Calculated properties

Crystal, Symmetry, Case, Theory, Remark, Result, experimental value
LiCd2GaS4, I-42m, -, AM05, -, volume 22.6 Å³ per atom, -
CuPt-ordered InAlP2, -, uniaxial strain ε = -1% along [0001], MACE-MPA-0 (machine-learned potential), -, volume 23.4 Å³ per atom, -
Tl3InP2Bi2, "C2, No. 5", -, r2SCAN+rVV10+SOC, -, volume 32.5 Å³ per atom, -
InAl3P2Sb2, C2, on the lattice of InGa3P2Sb2, MACE-MPA-0 (machine-learned potential), without LO-TO splitting, top optical phonon 387 cm⁻¹, -
intermetallic TaCo2Cu, "Immm, No. 71", -, GGA-PBEsol, -, density of states within about 0.4 eV of the Fermi level 0.537 states/eV per atom; highest zone-centre vibration of the computed cell 270.1 cm⁻¹, -
3R-MoSe2, R3m, "+1.5% uniaxial strain along [1-100], other dimensions held", TASK, -, calculated band gap 1.20 eV, "MoSe2 (R3m): optical gap = 1.54 eV (nanostructure, 1 layer, photoluminescence)"
SnPt2S2Se4, "Cm, No. 8", -, r2SCAN+D3(BJ), -, density 7.403 g/cm³; mean distance to the nearest neighbour 2.473 Å; lattice constant a 19.11 Å; lattice constant b 3.697 Å; lattice constant c 5.644 Å; β of the conventional cell 90.25 °, -
YFe2S3, P-3m1, -, PET-OMat-S (machine-learned potential), not the ground state; without LO-TO splitting, top optical phonon 291 cm⁻¹, -
intermetallic Mo3Cr, "Immm, No. 71", -, r2SCAN meta-GGA, -, volume 14.7 Å³ per atom, -
MgPt5, Cmmm, -, r2SCAN+SOC, -, density of states within about 0.2 eV of the Fermi level 0.764 states/eV per atom, -
BaTiP2S8, "P-3, No. 147", -, DD-RSH-CAM, -, calculated smallest direct gap 1.893 eV, -
half-Heusler HfRhBi, -, -, HLE16, -, calculated band gap 0.27 eV, -
Sn2Cd3SeTe4, "R-3m, No. 166", constrained to the Sn2Ge3SeTe4 lattice, r2SCAN+rVV10, without LO-TO splitting, top optical phonon 145 cm⁻¹, -
SrPb5Te6 (strontium lead telluride), "C2/m, No. 12", constrained to the SrSn5Te6 lattice, r2SCAN+rVV10+SOC, -, calculated band gap 0.46 eV, -
intermetallic Mg6LaZr, "P4/mmm, No. 123", -, PET-OMat-S (machine-learned potential), -, volume 24.0 Å³ per atom, -
vacancy-ordered double perovskite Cs2ZrBr6, -, -, GGA-PBEsol, -, Poisson's ratio (Hill average) 0.269; longitudinal speed of sound in a polycrystal 2.098 km/s; transverse speed of sound in a polycrystal 1.180 km/s; elastic Debye temperature 119.5 K, -